With DFT (LDA), we obtain for AgAl3 in P4/mmm (-3% biaxial strain in the (001) plane, other dimensions held) a calculated E_g of 0.00 eV.
Experiment gives Ir (Fm-3m) a band gap of 0 eV (a metal, no gap). Calculations on fcc Ir in Fm-3m with revPBE yield a calculated E_g of 0.00 eV.
With DFT (LDA), we obtain for trigonal CsBiRe2O8 in P-3m1 (under biaxial strain of -3% in the (0001) plane) a calculated E_g of 0.00 eV.
Calculations on trigonal AlBP2 in P-3m1 with hybrid DFT (HSE06) yield a calculated E_g of 0.00 eV.
With HSE06@PBE, we obtain for rhombohedral Al2PAs in R3m (+1.5% equibiaxial strain in (0001), other strain components zero) a calculated E_g of 2.19 eV.
Calculations on a 2D sheet of MoSTe (biaxially strained in plane by -1.5%) with DFT (PBEsol) yield a calculated E_g of 1.25 eV.
As measured, Rh2P (Fm-3m) has a band gap of 0 eV (C1, a metal, no gap). With LDA (VWN), we obtain for Rh2P in Fm-3m a calculated E_g of 0.00 eV.
As measured, unstrained Li3N (P6/mmm) has a band gap of 2.2 eV (300 K). With TASK, we obtain for α-Li3N (under biaxial strain of +0.5% in the (0001) plane) a calculated E_g of 1.87 eV.